Simulation summary

Sn3P4 [P-43m] by DFT-PBEsol -> ΔHf 0.06 eV atom⁻¹
Zn4La [I4/mmm] by PET-MAD-S 1.6 (machine-learned potential) -> mean atomic volume 18.9 Å^3/atom [experiment: Zn4La (Cmcm): volume 20.01 Å³/atom (296 K, diffraction)]
ordered Zn0.5Cd0.5S0.25Se0.5Te0.25 [Amm2] by DFT-HSE06 -> calculated smallest valence-to-conduction band gap at the same k-point 1.326 eV
NaK2P [F-43m] by PBE0-1/3 -> calculated smallest valence-to-conduction band gap at the same k-point 2.792 eV
ZnSn2PbTe4 [C2/m], keeping the CdSn2ZnTe4 lattice by r2SCAN+SOC -> density of electronic states g(E) within roughly 0.2 eV on either side of the Fermi level 0.188 states/eV per atom
ordered In0.5Al0.25Ga0.25Se [P1] by DFT-PBEsol -> minimum optical phonon frequency ω_min at the Γ point (imaginary modes negative) 10.86 1/cm
In2Mg6N [P4/mmm] by MACE-MPA-0 (machine-learned potential) -> minimum optical phonon frequency ω_min at the Γ point (imaginary modes negative) 75.93 1/cm
BiAu2LiCl6 [R-3] by HLE16 -> effective mass of electrons 1.01 m₀
ordered Si0.5Ge0.5 [P21] by DFT-r2SCAN -> density ρ 4.283 g/cm^3, mean distance to the closest neighbouring atom 2.413 Å, lattice parameter a 5.806 Å, b 6.932 Å, c 5.821 Å, lattice parameter β (conventional cell) 90.08 °
ordered Na0.5Rb0.5SrCl3 [R3] by vdW-DF2 (remark: doubtful) -> harmonic average of the effective mass of holes over crystal directions 4.183 m₀
L21 AlCu2Ti, +0.8% biaxial strain parallel to (001) by EAM (force field) (remark: without LO-TO splitting) -> maximum zone-center phonon frequency (no LO-TO splitting) 250 1/cm
ordered Sc0.5Al0.5N [Pmmn] by DFT-PBEsol -> calculated smallest valence-to-conduction band gap at the same k-point 0.825 eV